formula; symmetry; system; theory; remark; result; experiment
orthorhombic In2N3Sc; Imm2; -; PBEsol; -; bulk elastic modulus 140 GPa; -
trigonal AsGa4P2Sb; P3m1; -; PBEsol; -; "min. optical phonon freq. at Γ (imag. as negative) 40.00 1/cm; orientation-averaged phonon thermal conductivity at 300 K 19.93 W/(m·K); in-plane (⊥ c) lattice thermal conductivity at 300 K 23.17 W/(m·K); average lattice thermal conductivity of the isotopically pure crystal at 300 K 20.38 W/(m·K)"; -
tetragonal SnV2; I4/mmm; at 6 GPa; r2SCAN; -; "a-axis lattice constant 3.217 angstrom; lattice constant c 8.770 angstrom; crystal density 8.070 g cm⁻³; average nearest-neighbour interatomic distance 2.616 angstrom; shortest V–neighbor distance in the first coordination shell 2.544 angstrom; maximum first-shell V–neighbour separation r_max 2.795 angstrom"; -
SnGeSi6; Pmm2; +3% shear strain between [010] and [001]; r2SCAN; -; min. optical phonon freq. at Γ (imag. as negative) 77.25 1/cm; -
L12 CrPt3; Pm-3m; +1.5% biaxial strain in the (110) plane; MS2; -; "electronic density of states near the Fermi level (within about 0.2 eV) 1.046 states/eV per atom; ⟨vF⟩ 2.958 10⁵ m/s; spin polarization around the Fermi energy 48.49 %; largest atomic spin magnetic moment 2.816 μB; strain energy 10.05 meV/atom; ⟨σ∥⟩ (tension positive) 6.989 GPa"; unstrained CrPt3 (Pm-3m): ordered moment 2.88 μB (for Cr, polarized neutron diffraction)
monoclinic C4CaN4S4Sr; C2; -; PET-OMAD-S (machine-learned potential); -; bulk elastic modulus 23 GPa; -
orthorhombic AuCa2Ni2; Immm; -; PBEsol; -; "min. optical phonon freq. at Γ (imag. as negative) 87.29 1/cm; dimensionless electron–phonon coupling λel-ph 0.200; electronic MFP λe (T = 300 K) 14.07 nm"; -
orthorhombic Ru2Ti; Cmcm; -; HSE06; -; computed electronic band gap 0.00 eV; -
Ga2O3; Pbcn; -; LDA; -; computed direct gap Eg,dir 2.776 eV; Ga2O3 (β, monoclinic, C2/m): smallest direct gap 4.76 eV
monoclinic hafnia; -; +1% uniaxial strain along [001]; OFR2; -; volume 11.4 Å³ per atom; unstrained HfO2 (P21/c): volume 11.53 Å³/atom (diffraction)
Ba4MgZn; P4/mmm; -; SevenNet-0 (machine-learned potential); -; "single-crystal elastic constant C44 4.49 GPa; Voigt-Reuss-Hill Poisson ratio ν_VRH 0.299; isotropic aggregate VP 2.341 km/s; aggregate shear-wave velocity VS 1.253 km/s; elastic Debye temperature θD 116.4 K"; -
hexagonal Ge2Hf3SiW3; P-62m; -; MACE-MPA-0 (machine-learned potential); -; heat of formation -0.52 eV/atom; -
tetragonal CdPb4SSe4; I-4m2; on the lattice of CdHg4SSe4; vdW-DF-cx; -; electronic density of states near the Fermi level (within about 0.2 eV) 0.117 states/eV per atom; -
tetragonal B2Ti2V; P4/mbm; -; PBEsol; -; bulk elastic modulus 216 GPa; -
Fe6SnSi; P4/mmm; -; PBEsol; -; "a-axis lattice constant 3.954 angstrom; lattice constant c 6.013 angstrom; crystal density 8.511 g cm⁻³; average nearest-neighbour interatomic distance 2.445 angstrom"; -
BeLi2Br4; I-42m; -; HSE06; -; volume 26.7 Å³ per atom; -
alpha-quartz germania; P3121; -; LDA; without LO-TO splitting; highest Γ-point phonon frequency 919 1/cm; highest zone-centre phonon 960 cm⁻¹ (Raman)
tetragonal CoRu5Ta2; I4/mmm; at 3 GPa; r2SCAN; -; volume 14.0 Å³ per atom; -
thortveitite-type indium germanate; C2/m; +1% biaxial strain in the (001) plane; PBEsol; -; computed electronic band gap 1.90 eV; unstrained In2Ge2O7 (C2/m): band gap 4.43 eV
Zr3Mo; Immm; -; r2SCAN; -; "electronic density of states near the Fermi level (within about 0.2 eV) 0.948 states/eV per atom; ⟨vF⟩ 3.837 10⁵ m/s"; -
monoclinic BaNi2Si2; C2/m; -; rSCAN; doubtful: it includes the strain energy of another functional's geometry; heat of formation -0.56 eV/atom; -
rhombohedral Hf2NPd; R-3m; -; PET-OMat-S (machine-learned potential); -; bulk elastic modulus 171 GPa; -
ZrNbAs; I4/mmm; -; HISS; -; electronic density of states near the Fermi level (within about 0.2 eV) 0.464 states/eV per atom; -
trigonal MgS7SeZn7; P3m1; -; r2SCAN; -; volume 20.3 Å³ per atom; -
monoclinic Bi3La3SeTe2Y3; Cm; at 3 GPa; r2SCAN; -; "maximum first-shell Te–neighbour separation r_max 3.213 angstrom; relative volume change -4.492 %"; -
Sc2SSe2; Immm; -; PET-MAD-S 1.6+D3(BJ) (machine-learned potential); -; "G_VRH 39.19 GPa; isotropic Young's modulus in the Voigt–Reuss–Hill (VRH) scheme 94.58 GPa; Voigt-Reuss-Hill Poisson ratio ν_VRH 0.207; isotropic aggregate VP 5.088 km/s; aggregate shear-wave velocity VS 3.093 km/s; elastic Debye temperature θD 359.3 K"; -
trigonal As2BaO8Zr; P-3; -; HSE06; -; "computed direct gap Eg,dir 6.041 eV; harmonic average of the effective mass of holes over crystal directions 1.976 m0"; -
rhombohedral Bi2O6ZnZr; R3; -; SevenNet-0 (machine-learned potential); -; bulk elastic modulus 75 GPa; -
Au3CuCl4; I-42m; on the lattice of Ag3CuCl4; SOGGA11-X; -; computed direct gap Eg,dir 2.864 eV; -
tetragonal CuMgP; P4/nmm; -; LDA; -; min. optical phonon freq. at Γ (imag. as negative) 123.0 1/cm; -
tetragonal CdHfN2; I-42d; on the lattice of ZnHfN2; HSE06+BSE; -; RI at 589 nm (incl. excitons) 2.648; -
hexagonal GeMgO2; P63mc; -; LDA; -; computed direct gap Eg,dir 1.663 eV; -